Simulation summary

With rev-vdW-DF2, we obtain for AlBNP in P-6m2 a volume of 13 Å³ per atom.
Calculations on ZnCr4GeC2 in P-6m2 with SevenNet-l3i5 (machine-learned potential) yield a volume of 11 Å³ per atom.
With EAM (force field), we obtain for Mo3Ta in Pm-3n a lowest optical-branch frequency at the BZ center (negative for an imaginary mode) of 96.45 1/cm.
With PBEsol, we obtain for magnesium indium oxide (MgIn2O4) in Fd-3m (lattice parameters set to MgRh2O4 values) a mean distance to the closest neighbouring atom of 1.966 Å and an average distance from the In site to its 6 nearest neighbors of 2.109 Å.
With PBEsol, we obtain for Hf2GeSiO8 in I-4 a cell length a of 4.779 Å, a lattice parameter c of 10.40 Å, a density of 8.185 g/cm^3, a mean distance to the closest neighbouring atom of 1.786 Å, a smallest first-neighbour distance of germanium of 1.771 Å and a longest Ge bond length in the first coordination shell of 1.771 Å.
Experiment gives PtCo (tetragonal, P4/mmm) a saturation moment per atom of 1.18 μB (low temperature). Calculations on PtCo in Pm-3m with PBE yield a magnetic moment per atom of 1.2 μ_B/atom.
With HSE06@PBE, we obtain for SnBa3I8 in P3m1 a calculated bandgap energy of 2.3 eV.
Calculations on hexagonal InNi2 in P63/mmc with PW91 (remark: doubtful: it includes the strain energy of another functional's geometry) yield a ΔH_f of 0.1 eV per atom.
With MACE-MPA-0 (machine-learned potential), we obtain for AlFe4ScN2 in P-6m2 (remark: not the ground state) a volume of 11 Å³ per atom.
Experimentally, ZnMgO2 (alloy, P63mc) has a band gap of 4.5 eV (film). Calculations on ZnMgO2 in R3m (ε_biax = +0.8% in the (0001) plane) with PBE yield a calculated bandgap energy of 1.7 eV.
Calculations on Ba2Na2CS in P-6m2 with r²SCAN (remark: doubtful) yield a m_h* (harmonic average over directions) of 1.508 m0.
Experimentally, FeGeO3 (C2/c) has a = 9.787, b = 9.132, c = 5.195 Å (powder, X-ray diffraction, on the paper's own axes). With PBE, we obtain for FeGeO3 in C2/c a cell length a of 10.50 Å, a lattice constant b of 9.090 Å, a lattice parameter c of 5.427 Å, a density of 4.795 g/cm^3, a mean distance to the closest neighbouring atom of 1.823 Å and a conventional unit cell angle β of 109.3 deg.